Calculated properties

compound; symmetry; case; experimental value; method; remark; net spin moment [μ_B/atom]
NaUF₆; R3̄; -; -; DFT (PBEsol); -; 0.12
Mn₇CuN₂; P4/mmm; -; -; BEEF-vdW; doubtful; 0.58
RbRh₃O₆; C2/m; lattice parameters set to RbCo₃O₆ values; -; r2SCAN meta-GGA; -; 0.20
Ni₈CuAu₃; P6̄m2; at 1.5 gigapascals; -; r2SCAN meta-GGA; doubtful; 0.39
calcite-type MnCO₃; -; +2% [0001] uniaxial strain; -; mBJ; -; 0.00
L10 NiFe; P4/mmm; +3.38% [100]/[001] shear strain; unstrained NiFe (alloy, Fm-3m): saturation moment per atom 1.64 μB (magnetic induction); HSE06 hybrid DFT; -; 1.80
BaMnBi2O8; C2/m; -; -; r2SCAN meta-GGA; -; 0.25
MgFePd₆; Cmcm; -; -; DFT (PBEsol); -; 0.55
NaMnO₂; P1̄; -; -; r2SCAN meta-GGA; -; 0.00
Cu₂CoSn; R3m; at 2.5 gigapascals; -; HSE06 hybrid DFT; -; 0.45
Li₃CrH₆; C2/m; -; -; DFT (PBEsol); -; 0.30
PuS; P6₃/mmc; initial structure: NiAs type; -; DFT (PBEsol); -; 2.85
RhCo₃; P6̄m2; -0.5% [0001] uniaxial strain; -; r2SCAN+rVV10; -; 1.49
Co₃Ni₄Pd; P2/m; -; -; DFT (PBEsol); -; 1.01
Fe₅CoNi₆; Immm; lattice parameters set to Fe₅CoPt₆ values; -; DFT (PBEsol); -; 1.69
Co7AgNi2; P3m1; -; -; DFT (PBEsol); -; 1.26
RbCrSe₂; R3̄m; parallel spins; -; DFT (PBEsol); -; 0.75
SrMnPb; P4/nmm; lattice parameters set to SrMnGe values; -; r2SCAN meta-GGA; -; 1.19
La₃MnSb₅; P6₃/mcm; lattice parameters set to La₃TiSb₅ values; -; DFT (PBEsol); -; 0.37
LuFeSi; P6̄2m; -; -; r2SCAN meta-GGA; -; 0.92
Sc₃FeSe₆; R3̄; -; -; HSE03; doubtful: the run may have ended in a false, metastable or unconverged electronic or spin state; 0.40
RbFeF6; R-3m; spins 120° spiral; -; HSE06 hybrid DFT; -; 0.00
TiCo₃; Pm3̄m; lattice parameters set to ZrCo₃ values; -; r2SCAN meta-GGA; doubtful; 0.73
MgMn₇S₄Se₄; P3m1; -; -; DFT (PBEsol); not the ground state; 2.17
NaCl-type PuSb; -; ε_biax = +2.25% in the (001) plane, all other strains zero; unstrained PuSb (Fm-3m): saturation moment per atom 0.335 μB (magnetization along the easy [100] axis); r2SCAN meta-GGA; -; 2.50
Ti3Ag3Pd2; R-3m; -; -; r2SCAN meta-GGA; -; 0.34
VSeTe; P3m1; -; -; PBEsol+SOC; -; 0.34
TiIrCoAl; F4̄3m; -; -; HSE06 hybrid DFT; -; 0.25
VNbO₄; P4̄m2; -; -; rev-vdW-DF2; -; 0.33
TiVO₄; I4₁md; -1% [100] uniaxial strain; -; AM05; -; 0.17
AgCo₄; I4/m; -; -; r2SCAN meta-GGA; -; 1.46
CrRu; Pm3̄m; -; -; rSCAN; -; 1.08